DFT results

With MACE-MPA-0 (machine-learned potential), we obtain for MnFe3N (space group P4/mmm) (+4.5% shear strain between [001] and [110]) a strain energy of 6.624 meV/atom and a τ_shear of 4.411 GPa.

With MACE-MPA-0 (machine-learned potential), we obtain for LiInC12 (space group P6/mmm) (remark: doubtful: it relaxed to a cell whose proportions differ from the given one's by over 8%) an atomic volume of 11.2 Å³/atom.

Calculations on La2O3 (space group P-3m1) (in the Nd2O3 lattice) with PBEsol yield a mean nearest-neighbor separation of 2.337 Å and a mean La-site bond distance (CN = 7) of 2.426 Å.

With PBE+D3(BJ)+SOC, we obtain for alpha-Sn (space group Fd-3m) a DOS within ~0.2 eV of E_F of 0.065 states/eV per atom.

Calculations on C15 V2Ta (space group Fd-3m) (+2% uniaxial strain parallel to [001]) with r2SCAN+D3(BJ)+SOC yield a DOS within ~0.2 eV of E_F of 1.276 states/eV per atom, a strain energy of 2.813 meV/atom and a stress along the uniaxial loading direction (positive for tension) of 3.219 GPa.

With r2SCAN, we obtain for LaNaCs2Cl6 (space group P4/mmm) (at a pressure of 6 GPa) an electron effective mass m* of 1.21 mₑ.

Calculations on AuIrRb4C4 (space group P-3m1) with optB88-vdW yield a heat of formation of 0.05 eV per atom.

Calculations on Pt6Si2Ge (space group P-6) with MS2 yield a calculated energy band gap of 0.00 eV.

Calculations on ordered CdSn0.5Ge0.5O3 (space group R3) (at a pressure of 12 GPa) with PBE yield a calculated direct band gap of 1.210 eV.

With PBE, we obtain for Ga3YN4 (space group P-6m2) an atomic volume of 13.1 Å³/atom.

Calculations on CuCrNI (space group R3m) (at 4 GPa) with LDA (remark: not the ground state) yield an atomic volume of 15.7 Å³/atom.

Calculations on ordered MoS0.75Te1.25 (space group Pm) (+3% isotropic strain within the (001) plane) with PBE+D3(BJ) yield a maximum first-shell Te–neighbour separation r_max of 2.799 Å and a lattice strain Δd/d_0 of the (001) planes of -2.882 %.

Calculations on Zn2HgCd3Te6 (space group P3m1) with SCAN yield a directionally averaged hole effective mass (harmonic mean) of 0.135 mₑ.

Calculations on a sheet of GaSe (+1.5% uniaxial strain in its plane, at right angles to a shortest lattice vector) with PBE yield a mean nearest-neighbor separation of 2.484 Å, a geometric thickness (center to center of the outermost atoms) of 4.793 Å, a shortest bond length from Se to its first coordination sphere of 2.497 Å, a maximum first-shell Se–neighbour separation r_max of 2.510 Å and an in-plane transverse strain of -0.320 %.

Calculations on Al3In2CuO8 (space group Cm) (+1.6% isotropic strain within the (001) plane) with LDA yield a largest single-site spin moment (m_max) of 0.001 μB.

Calculations on BN (space group Fmm2) (+1% uniaxial strain parallel to [010]) with GFN1-xTB (tight binding) (remark: without LO-TO splitting) yield a highest-frequency Γ mode without LO–TO splitting of 1255 1/cm. Experiment gives unstrained BN (hexagonal, AA' stacking, P63/mmc) a highest zone-centre phonon of 1366 cm⁻¹ (Raman spectroscopy).

With MACE-MPA-0 (machine-learned potential), we obtain for LiAlO2 (space group R-3m) an atomic volume of 10.0 Å³/atom. In the lab, LiAlO2 (P41212) shows a volume of 10.52 Å³/atom (diffraction).

With PBE+D3(BJ), we obtain for MoW2TaS8 (space group Pmm2) a heat of formation of -1.03 eV per atom.

Calculations on NbZrHfN3 (space group I4mm) (-2% isotropic strain within the (110) plane) with LDA (remark: doubtful: the average over energy may be far from the value at the Fermi level itself, and can even change the other way) yield a DOS within ~0.2 eV of E_F of 0.330 states/eV per atom.

With LDA, we obtain for Al2MnO4 spinel (space group Fd-3m) (remark: not the ground state) a largest single-site spin moment (m_max) of 4.439 μB. Experimentally, it has an ordered moment of 3.3 μB (spinel, for Mn, neutron diffraction).

Calculations on CaZn3O4 (space group I-42m) (+1% uniaxial strain along [100]) with r2SCAN yield a directionally averaged hole effective mass (harmonic mean) of 1.149 mₑ.

With PBEsol, we obtain for Ni3CoSi2 (space group Pmc21) a DOS within ~0.4 eV of E_F of 0.528 states/eV per atom.

With PBEsol, we obtain for VSe (space group Cmcm) (+2% isotropic strain within the (001) plane) a maximum first-shell Se–neighbour separation r_max of 2.584 Å and a lattice strain Δd/d_0 of the (001) planes of -2.247 %.

With GFN1-xTB (tight binding), we obtain for ordered Sn0.125Si0.375Ge0.5 (space group Pmm2) (+1% isotropic strain within the (001) plane) a lowest optical-branch frequency at the BZ center (negative for an imaginary mode) of 49.05 1/cm.

Calculations on Co2RuCu (space group P-6m2) with MACE-MPA-0 (machine-learned potential) yield a lowest optical-branch frequency at the BZ center (negative for an imaginary mode) of 91.72 1/cm.

With PBE, we obtain for WSi2 (space group Fm-3m) a DOS within ~0.2 eV of E_F of 0.831 states/eV per atom and a total energy with respect to the MoSi2 structure type of 859.7 meV/atom.

With PET-OMat-S (machine-learned potential), we obtain for Ti3Hf2W3Si8 (space group Pmm2) a lowest optical-branch frequency at the BZ center (negative for an imaginary mode) of 47.87 1/cm.

Calculations on ordered PbS0.25Se0.25Te0.5 (space group Pmm2) with PET-MAD-S 1.6 (machine-learned potential) yield a heat of formation of -0.58 eV per atom.

Calculations on InAu (space group P4/mmm) with PBE yield a mass density of 12.07 g/cm3, a mean nearest-neighbor separation of 2.891 Å, a lattice constant a of 3.853 Å, a c of 2.891 Å and a mean Au-site bond distance (CN = 12) of 3.180 Å.

With r2SCAN, we obtain for ordered Sn0.25Ge0.25Si0.5O2 (space group P1) an atomic volume of 17.8 Å³/atom.

Calculations on ReW2NbS8 (space group Pmm2) (-0.8% isotropic strain within the (010) plane) with r2SCAN+D3(BJ) yield an atomic volume of 17.7 Å³/atom.

With MACE-MPA-0 (machine-learned potential), we obtain for Al3Pd3Sc2 (space group P-4m2) (+1.5% isotropic strain within the (001) plane) an atomic volume of 16.8 Å³/atom.